ZnCdTe$_2$ (P-4m2); RPBE; bulk modulus K 34 GPa
EuS (Fm-3m); DFT (LDA); average Fermi velocity 1.573 10⁵ m/s; largest on-site spin moment 6.698 μB
Te (Pm-3m); DFT-PBE; mean atomic volume 32.8 Å^3/atom; vs measured: Te (P3221): volume = 33.77 Å³/atom (diffraction)
GeBiSbSe$_4$ (R3m), nanosheet, 1 layer; rev-vdW-DF2 (remark: doubtful); ionization potential (IP) 5.12 eV